formula	symmetry	case	method	result	measured
NiAs-type titanium monoantimonide	P63/mmc, no. 194	-	PBE	E_form -0.5 eV/atom	formation enthalpy -140.6 kJ/mol (combustion calorimetry)
HgNa4As2	Immm, no. 71	-	r2SCAN+rVV10	calculated minimum vertical gap between the valence and conduction bands 1.19 eV	-
Re3Ir	P63/mmc	-	PBE	magnetization M 0.0 Bohr magnetons per atom	-
AlFeMn2	P4mm, no. 99	double counting: fixed, kelvin: 600	PBEsol+DMFT at 600 K with a fixed double counting	proportion of states on the magnetic ions at the poorer edge of the DMFT band gap, defined as 0 if the gap is absent or set by a broad band 0.0 %	-
thallium(III) phosphate	Cmcm, no. 63	-	PBEsol	E_form -1.7 eV/atom	-
Au2Y	I4/mmm, no. 139	-	PBE	E_form -0.9 eV/atom	formation enthalpy -253.8 kJ/mol (high-temperature direct synthesis calorimetry)
SnSrLi2O4	I-42m, no. 121	-	r2SCAN	calculated minimum vertical gap between the valence and conduction bands 3.50 eV	-
lithium gallium selenide	I-42d, no. 122	-	HSE06	calculated bandgap energy 3.2 eV	band gap 3.4 eV (powder, optical band gap)